Calculated properties

Compound  Space group  System  measured  Theory  Remark  Result
In6Ga2Se5S3  Pm  point defect Br_{Se} (site 1 of 5), 10% Br doping  -  revPBE+D3(BJ)  doubtful: the moment doesn't fit the electron count, so bands are partly filled on this k-mesh  computed widest DOS gap near the Fermi level EF 0.526 eV; computed highest occupied to lowest unoccupied eigenvalue gap 0.000 eV
strontium disilicide  P4_132  -  a = 6.54 Å (SrSi2 type)  r2SCAN  -  lattice parameter a 6.540 Å
Y2Ni2Ge  -  thin (100)-oriented layer, slab thickness of about 8 Å, indexed in the ordered cell, Ni atoms nearest the surface replaced with Cu  -  PBEsol  -  average DOS within approximately ±0.2 eV of the Fermi level 0.817 states/eV per atom
SnSi2  I-4m2  point defect As_{Si} (next to 4 Si), 12.5% As doping  -  PBE  -  computed highest occupied to lowest unoccupied eigenvalue gap 0.000 eV
TaNbRu2  P4/mmm  Zr substituting for Ta, 1 in 8  -  r2SCAN  doubtful: it includes the strain energy of another functional's geometry  substitution energy E_sub -0.2 eV
CoCuInSb  Pmn2_1  point defect As_{Sb}, 25% As doping  -  r2SCAN  -  average DOS within approximately ±0.4 eV of the Fermi level 0.542 states/eV per atom
(110)-oriented LiAg2Cd surface  P4/mmm  thickness t = 9.1 Å  -  PET-MAD-S 1.6 (machine-learned potential)  -  surface formation energy 0.7 J/m²
Mo2S3Te  P2_1/m  ultrathin sheet, 2-layer slab  -  LDA  -  valence band maximum below the vacuum level 5.9 eV
(110)-oriented fluorite cadmium fluoride surface  Fm-3m  thickness t = 15.2 Å  -  LDA  doubtful: it includes the strain energy of another functional's geometry  surface formation energy 0.8 J/m²
Sb2SeTe2  -  neutral Sb vacancy (next to 6 Te) in a sheet, 35-atom cell  -  WC  doubtful: the moment doesn't fit the electron count, so bands are partly filled on this k-mesh  net magnetic moment of the simulation cell (spin only) 0.787 μB; maximum local spin moment 0.157 μB
HfCoSi  F-43m  -  -  PBE  -  softest optical mode frequency at q = 0 (negative if unstable) 196.2 cm^-1
MgZnSn4O10  Amm2  point defect In_{Sn} (site 1 of 2), sublattice concentration 1/12  -  PBE  -  maximum local spin moment 0.128 μB
niobium diarsenide  C2/m  point defect B_{i}^{0}, simulation box of 36 atoms  -  PBE  -  computed highest occupied to lowest unoccupied eigenvalue gap 0.000 eV
molybdenum diselenide  -  ultrathin sheet  -  PBE  -  lattice parameter a 3.320 Å; mean nearest-neighbour (NN) spacing 2.542 Å; geometric thickness (center to center of the outermost atoms) 3.338 Å; average distance from Se to its 3 nearest neighbors 2.542 Å
I-copper tungsten sulfide  -  -  a = 5.444, c = 10.069 Å (powder XRD)  r2SCAN+D3(BJ)  -  lattice parameter a 5.395 Å; unit cell dimension c 10.05 Å; crystallographic density Dx 4.984 g/cm^3; mean nearest-neighbour (NN) spacing 2.251 Å; average interlayer distance d 5.027 Å
HZO  P-4m2  -  -  HSE06@PBE  -  computed widest DOS gap near the Fermi level EF 6.294 eV; computed highest occupied to lowest unoccupied eigenvalue gap 6.294 eV
rhodium germanide  -  thin (100)-oriented layer, thickness t ≈ 9 Å  -  r2SCAN  -  average DOS within approximately ±0.2 eV of the Fermi level 0.617 states/eV per atom
Sb4Se3S3  Pmn21  -  -  PBE+D3  -  reciprocal of the direction-averaged inverse hole effective mass 1.363 m0
NbMo2  P-3m1  -  -  PBEsol  -  average DOS within approximately ±0.2 eV of the Fermi level 0.875 states/eV per atom
IrO2  Pa-3  (001) surface, 9.7 Å film  -  revPBE  -  average DOS within approximately ±0.2 eV of the Fermi level 0.752 states/eV per atom
InGa3O6  Cm  point defect N_{O} (site 1 of 6), 5.56% N doping  -  PBE  -  net magnetic moment of the simulation cell (spin only) 1 μB; maximum local spin moment 0.298 μB
(110)-oriented SnSeS surface  Imma  thickness t = 8.1 Å  -  PBE  -  surface formation energy 0.2 J/m²
strontium hydride bromide  P4/nmm  point defect V_{H}^{0}, 24-atom supercell, referenced to the pure elements  -  PBEsol  -  ΔEf 1.4 eV
InBP2  R3m  neutral In vacancy, 28-atom cell  -  LDA  -  average DOS within approximately ±0.4 eV of the Fermi level 0.171 states/eV per atom
(11-20)-oriented CuPt-ordered In2AsSb surface  -  thickness t = 4.5 Å  -  PBEsol  -  electron affinity (EA) 3.7 eV
(11-20)-oriented Cd2ZnS2Se surface  P3m1  thickness t = 6.2 Å  -  LDA  -  electron affinity (EA) 4.3 eV
Cd2SbPS6  Cm  -  -  PBE+D3  -  CBM effective mass 0.24 m0
Nb6GaGe  Pm-3  -  -  r2SCAN  -  average DOS within approximately ±0.4 eV of the Fermi level 1.102 states/eV per atom; alloy formation enthalpy from the Pm-3n parent compounds Nb3Ge and Nb3Ga -0.094 meV per atom
cadmium chromium sulfide  I4_1/amd  point defect Ga_{Cd}, sublattice concentration 1/4  -  PBE  -  lattice parameter a 7.246 Å; unit cell dimension c 10.25 Å; average nearest-neighbor distance at the 4-coordinate dopant site 2.394 Å; relative change in volume per atom -1.885 %
(11-20)-oriented wurtzite silicon carbide surface  -  H-passivated thin film, t = 7.7 Å  bulk SiC (2H, P63mc): band gap 3.2 eV  PBE+D3  -  computed band gap 3.0 eV
MgCdZn2S4  P3m1  -  -  PBE  -  computed widest DOS gap near the Fermi level EF 1.599 eV; computed highest occupied to lowest unoccupied eigenvalue gap 1.599 eV
Ga2SeS  Pmn21  (100) surface, 9.3 Å film  -  PBE0@PBE  -  valence band maximum below the vacuum level 6.0 eV